When wurtzite indium antimonide (P63mc, #186) is calculated with DFT-r2SCAN, the mean atomic volume is 35.2 Å³ per atom. Experiment gives InSb (F-43m) a volume of 33.85 Å³/atom (diffraction).

We ran PBE+SOC on zinc-blende gallium nitride and found that its calculated minimum direct band gap is 1.548 eV. In the lab, it shows a band gap of 3.27 eV (zinc-blende, approximate value).